With DFT (r2SCAN), we obtain for BiReO6H2 in P1, no. 1 a ΔEf of -1.40 eV atom⁻¹. With r²SCAN+rVV10, we obtain for SnLiRbSe3 in P21/m, no. 11 a ΔEf of -0.98 eV atom⁻¹. Calculations on InIrSr4 in C2/c, no. 15 with DFT (r2SCAN) yield a ΔEf of -0.32 eV atom⁻¹. Calculations on BaSbF7 in P21/c, no. 14 with DFT (r2SCAN) yield a ΔEf of -3.07 eV atom⁻¹. With DFT (r2SCAN), we obtain for InZnMg2 in P4/mmm, no. 123 a ΔEf of -0.07 eV atom⁻¹. Calculations on InCu2Tm in Fm-3m, no. 225 with DFT (r2SCAN) yield a ΔEf of -0.39 eV atom⁻¹. Calculations on C20H18N8NiS4 in P-1 with r²SCAN+rVV10 yield a ΔEf of 0.07 eV atom⁻¹. With DFT (r2SCAN), we obtain for ordered ZrFeIrGa0.5Al0.5 in P-4m2, no. 115 a ΔEf of -0.59 eV atom⁻¹. Calculations on orthorhombic BaCl2 with r²SCAN+rVV10 yield a ΔEf of -3.03 eV atom⁻¹. As measured, it has a formation enthalpy of -858.5 kJ/mol (298 K, experimental value from the JANAF tables). With DFT (r2SCAN), we obtain for CoMnYbGe2 in I-4m2, no. 119 a ΔEf of -0.49 eV atom⁻¹. Calculations on SnGa2Y in P4/mmm, no. 123 with DFT (r2SCAN) yield a ΔEf of -0.48 eV atom⁻¹. With DFT (r2SCAN), we obtain for Sc4Fe3In16 in P4/mmm a ΔEf of -0.17 eV atom⁻¹. With DFT (r2SCAN), we obtain for Cm2SeS in R-3m, no. 166 a ΔEf of -2.03 eV atom⁻¹. With DFT (r2SCAN), we obtain for Hg3Na4FrF12 in Im-3, no. 204 a ΔEf of -2.22 eV atom⁻¹. Calculations on C14H11NO4 in C2/c, no. 15 with r²SCAN+rVV10 yield a ΔEf of -0.30 eV atom⁻¹. With r²SCAN+U, we obtain for WCuYb2O6 in C2/m, no. 12 a ΔEf of -2.57 eV atom⁻¹.